## CsAlS2 (space group C2/c)
sX-LDA results
calculated direct gap E_g,dir: 3.854 eV

## 1T-TiSe₂
HSE03 results
density of states within about 0.4 eV of the Fermi energy: 0.197 states/eV per atom

## rhombohedral Li₂MgCdN₂ (space group R3m, rhombohedral)
BEEF-vdW results
atomic volume: 11.8 Å3/atom

## tetragonal PtPd₂Al (space group I4/mcm, tetragonal)
HSE06 results
atomic volume: 14.5 Å3/atom

## monoclinic TlNbOBr₄ (space group C2, monoclinic), at 4 GPa
rVV10 results
atomic volume: 24.4 Å3/atom

## MgNi3S4 (space group P-43m)
HSE06 results
atomic volume: 16.8 Å3/atom

## YAgSSe (space group P21)
r2SCAN results
lowest ω_opt(Γ) (< 0 if imaginary): 36.55 cm⁻¹
average high-frequency dielectric constant: 7.407
direction-averaged n(0): 2.722

## tetragonal MnFeZn₄ (space group P4/mmm, tetragonal)
HSE06 results
calculated band gap: 0.00 eV

## monoclinic Ba₂N₂F (space group C2/c, monoclinic)
PET-MAD-S 1.6 (machine-learned potential) results
enthalpy of formation: -1.74 eV/atom

## Cu2CdSnS2Se2 (space group Fmm2)
HISS results
calculated band gap: 1.48 eV

## monoclinic Rb₂ThSnS₄ (space group P2/m, monoclinic)
PBEsol results
remark: without LO-TO splitting
maximum zone-center phonon frequency (no LO-TO splitting): 285 cm⁻¹

## cubic Ba₂SnPbO₆ (space group Fm3̄m, cubic)
PBEsol results
enthalpy of formation: -2.02 eV/atom

## 2H-BaNiO₃ (space group P6₃/mmc, hexagonal), +3% biaxial strain in the (0001) plane, other dimensions held
rev-vdW-DF2 results
calculated direct gap E_g,dir: 1.316 eV

## monoclinic CsNaK₂I₄ (space group P2/m, monoclinic)
SevenNet-l3i5 (machine-learned potential) results
Hill shear modulus: 3.36 GPa
E_Hill: 9.09 GPa
Voigt-Reuss-Hill Poisson ratio ν_VRH: 0.352
aggregate compressional wave velocity V_P: 2.124 km/s
transverse acoustic velocity v_T in polycrystalline form: 1.015 km/s
Debye temperature from elastic constants: 94.05 K

## CoPt2 (space group Immm), on the lattice of RhPt2
PBEsol results
total magnetic moment per atom: 0.88 μ_B/atom

## trigonal SrAg₂Se₂ (space group P3̄m1, trigonal)
HSE06 results
atomic volume: 25.0 Å3/atom

## rhombohedral Ga₂B₂P₃Sb (space group R3m, rhombohedral)
mTASK results
average electron effective mass: 0.22 m_e

## orthorhombic Cu₅Si (space group Cmmm, orthorhombic)
SevenNet-0 (machine-learned potential) results
remark: without LO-TO splitting
maximum zone-center phonon frequency (no LO-TO splitting): 253 cm⁻¹

## tetragonal In₃GaAs₄ (space group P4̄m2, tetragonal)
HSE06 results
calculated direct gap E_g,dir: 0.509 eV
observed: In3GaAs4 (alloy, F-43m): band gap = 0.57 eV (13 K, photoluminescence)

## Sr4PbS5 (space group I4/mmm)
WC results
hole effective mass m_h* harmonically averaged over directions: 0.228 m_e

## tetragonal CaSc₂AlO (space group P4/mmm, tetragonal)
LAK results
enthalpy of formation: -1.43 eV/atom

## zinc-blende ZnSe (space group F-43m), +5.4% shear strain between [110] and [001]
Stillinger-Weber (force field) results
energy difference ΔE with respect to the unstrained lattice: 6.426 meV atom⁻¹
shearing stress (τ): 1.720 GPa

## rhombohedral ZnSnAsSb (space group R3m, rhombohedral)
PBEsol results
remark: without LO-TO splitting
maximum zone-center phonon frequency (no LO-TO splitting): 226 cm⁻¹

## monoclinic AgZnInSe₃ (space group Cm, monoclinic)
GW (G0W0 from r2SCAN) results
calculated band gap: 0.85 eV